monoclinic NbWSe₄ (Cm), sheet, 2L by PBE => workfunction 5.42 eV
trigonal AgCuAl(112̄0) (P3m1), 4.2 Å thick film by PBEsol => workfunction 4.54 eV
trigonal Mo₃CrN₄(101̄0) (P3̄m1), 7.3 Å thick film by r2SCAN (remark: doubtful) => workfunction 4.72 eV
tetragonal LuNi₂B₂C(100) (I4/mmm), 3.4 Å thick film by LDA => workfunction 4.84 eV
monoclinic Co₂AlBi(001) (P2₁), 15.0 Å thick film by PBEsol => workfunction 3.94 eV
TiNiSi4 (R-3m), (11-20) surface, 5.5 Å film by LDA => workfunction 4.77 eV
trigonal AgIn(112̄0) (P3m1), 9.8 Å thick film by PBE => workfunction 3.88 eV
Cu3Sn (P63/mmc), (10-10) surface, 9.7 Å film by PBE => workfunction 4.32 eV
WSSe, antimony dopant on a sulfur site (SbS) in a sheet, 1 out of 12 by r2SCAN (remark: doubtful) => workfunction 5.16 eV
B2 FeRh(110) (Pm3̄m), 12.6 Å thick film by PBE => workfunction 4.79 eV
hexagonal NiAl(101̄1) (P6/mmm), 7.6 Å thick film by PBE => workfunction 4.11 eV; vs experiment: NiAl (CsCl structure (B2), Pm-3m): work function 4.81 eV ((110) face, photoemission low-energy cutoff)
hexagonal RuNiAl₆(112̄0) (P6̄m2), 10.4 Å thick film by PBE => workfunction 4.69 eV
rhombohedral TiRh(112̄0) (R3̄m), 7.3 Å thick film by vdW-DF-cx => workfunction 4.01 eV
monoclinic FeCo₄(001) (C2/m), 15.8 Å thick film by PBEsol => workfunction 4.66 eV
orthorhombic TiMo(010) (Cmme), 9.1 Å thick film by LDA => workfunction 4.81 eV
monoclinic TaAsP(100) (C2/m), 8.0 Å thick film by PBE => workfunction 5.04 eV
Ti, (10-10) film, about 11 Å thick, with Nb for the outermost Ti by PBE => workfunction 3.84 eV
CrNb2CN2 (Immm), (001) surface, 9.2 Å film by PBEsol => workfunction 3.49 eV
tetragonal Nb₃B₂(100) (P4/mbm), 6.2 Å thick film by LDA => workfunction 4.19 eV; vs experiment: Nb3B2 (P4/mbm): work function 3.37 eV (298 K)
orthorhombic HfTiSi₄(010) (Amm2), 7.2 Å thick film by PBEsol => workfunction 4.55 eV
CaN2 (I4/mmm), (100) surface, 3.6 Å film by PBE+D3 => workfunction 2.94 eV
C16 Zr2Ni (I4/mcm), (101) surface, 6.1 Å film by PBE => workfunction 3.57 eV
orthorhombic Ta₂TiC₃(001) (Immm), 9.3 Å thick film by PBEsol => workfunction 4.15 eV
tetragonal Sc₂Ni₂Sn(100) (P4/mbm), 10.5 Å thick film by r2SCAN => workfunction 3.17 eV
rhombohedral FePt₂Ni₂(101̄1) (R3̄m), 9.1 Å thick film by PBEsol => workfunction 5.18 eV
tetragonal Zr₂OsCu(110) (P4/mmm), 6.9 Å thick film by PBE => workfunction 4.00 eV
Hf2TiC2O (I4/mmm), (110) surface, 6.8 Å film by PBEsol => workfunction 3.20 eV
Ru2GeSi (P21), (001) surface, 14.5 Å film by PBE => workfunction 4.52 eV
Mg3Cd, (111) film, about 13 Å thick, with Al for the outermost Cd by PBEsol => workfunction 3.88 eV
WMoSi4, (100) film, about 8 Å thick ({001} on the underlying tetragonal axes), with Ge for the outermost Si by PBEsol => workfunction 4.52 eV
Al (Fm-3m), (111) surface, 7.0 Å film by LDA => workfunction 4.05 eV; vs experiment: work function 4.24 eV ((111) face, clean surface)
monoclinic NbWS₄ (Cm), sheet, 1 ML by rev-vdW-DF2 => workfunction 6.06 eV